Computed values

Ag3InAl2Se6 in I-42d, no. 122
functional: HSE06
volume: 25.9 Å³/atom

Pb3CdSSe3 in Imm2, no. 44
functional: r2SCAN+rVV10
volume: 26.9 Å³/atom

Ti2CuAl in P21/m, no. 11, +2.4% uniaxial strain along [100]
functional: PET-MAD-S 1.6 (machine-learned potential)
volume: 15.3 Å³/atom

Y3InS6 in Cmc21, no. 36
functional: r²SCAN
volume: 23.6 Å³/atom

C6F4Br2 in P21/c, no. 14
functional: r2SCAN+D3(BJ)
volume: 16.0 Å³/atom

PdAlSn in R3m, no. 160
functional: r²SCAN
volume: 18.6 Å³/atom

vacancy-ordered double perovskite cesium hexabromotellurate(IV), +0.75% uniaxial strain along [001]
functional: PBEsol
volume: 35.8 Å³/atom
expt.: unstrained Cs2TeBr6 (Fm-3m): volume = 35.85 Å³/atom (diffraction)

ZrNiAs in Cmcm, no. 63, -1.6% biaxial strain in the (001) plane
functional: rev-vdW-DF2
volume: 16.7 Å³/atom

ordered In0.5Ga0.25Al0.25P in R3m, no. 160
functional: r²SCAN
volume: 23.0 Å³/atom

Zr2Ta2NbCo in C2/m, no. 12
functional: r²SCAN
volume: 18.6 Å³/atom

Ca3In4Al2 in C2/m, no. 12
functional: r²SCAN
remark: doubtful: this method may have relaxed the cell to another structure than the given one
volume: 26.1 Å³/atom

Zr6C3N in C2, no. 5
functional: SOGGA
volume: 15.0 Å³/atom

TiNbV2N4 in P4/mmm, no. 123, +1% biaxial strain in the (110) plane
functional: r²SCAN
volume: 9.6 Å³/atom

Lu3Se2S in Immm, no. 71
functional: PBEsol
volume: 20.6 Å³/atom

ordered Mg0.5Hg0.5S in P3m1, no. 156
functional: PBEsol
volume: 23.9 Å³/atom

Ti4NbMo3Fe4 in P2/m, no. 10, at 16 GPa
functional: r²SCAN
volume: 13.6 Å³/atom

Ga3B3As4Bi2 in P3m1, no. 156, +3% uniaxial strain along [11-20]
functional: PBEsol
volume: 20.9 Å³/atom

Ga4Al4TeSe7 in P3m1
functional: PET-MAD-S 1.6+D3(BJ) (machine-learned potential)
volume: 25.2 Å³/atom

ZrCu2Sb in P63/mmc, no. 194
functional: AM05
volume: 16.7 Å³/atom

C8H6F4 in P-1
functional: r2SCAN+D3(BJ)
volume: 9.2 Å³/atom

MnFe5Cd4 in P4/mmm, no. 123
functional: LDA
volume: 13.5 Å³/atom

MgZnGa in P63/mmc
functional: HSE06
volume: 17.9 Å³/atom

Pt3Si4 in C2/m, no. 12
functional: MACE-MPA-0 (machine-learned potential)
volume: 16.0 Å³/atom

ordered Sr1.5Ca2.5NiS6 in R32, no. 155, -0.8% biaxial strain in the (11-20) plane
functional: PBEsol
volume: 21.0 Å³/atom

CeGa in Pm-3m, no. 221
functional: PET-OMat-S (machine-learned potential)
volume: 24.4 Å³/atom

Zr3Ga4 in Immm, no. 71, -0.5% biaxial strain in the (001) plane
functional: r²SCAN
volume: 18.5 Å³/atom

GeSi2 in P6222, no. 180
functional: r2SCAN+SOC
volume: 16.2 Å³/atom

alpha-NbPt3, +1% biaxial strain in the (001) plane
functional: r²SCAN
volume: 15.8 Å³/atom
expt.: unstrained NbPt3 (P21/m): volume = 15.35 Å³/atom (diffraction)

InSH in Pm, no. 6, +1% uniaxial strain along [001]
functional: r2SCAN+D3(BJ)
volume: 22.3 Å³/atom

Fe2Ni in P-3m1, -2% biaxial strain in the (11-20) plane
functional: PET-OMat-S (machine-learned potential)
volume: 11.1 Å³/atom

CdSnZnSe3 in P3m1
functional: rMS-RPBEl
volume: 23.1 Å³/atom

YNi2Ga in P63/mmc, -4.5% biaxial strain in the (0001) plane
functional: PBEsol
volume: 15.1 Å³/atom